EuZn2Ge2 (I4/mmm): theory against experiment

Lattice constant a. Calculations give 4.28 Å with GGA-PBE. Experiment gives 4.348 Å (single crystal, single-crystal X-ray diffraction).

Lattice constant c. Calculations give 10.94 Å with GGA-PBE. Measurements give 10.589 Å (single crystal, single-crystal X-ray diffraction).

Net moment. Calculations give 1.427 μB/atom with mBEEF, 1.388 μB/atom with GGA-PBEsol, 1.398 μB/atom with r²SCAN, 1.42 μB/atom with PBEsol+D3(BJ)+U, 1.399 μB/atom with GGA-PBE, 1.417 μB/atom with HSE and 1.408 μB/atom with BLYP+U+SOC. Experiment gives 1.32 μB (saturation moment per atom, powder, in a saturating field, 2 K, magnetization at 5.5 T).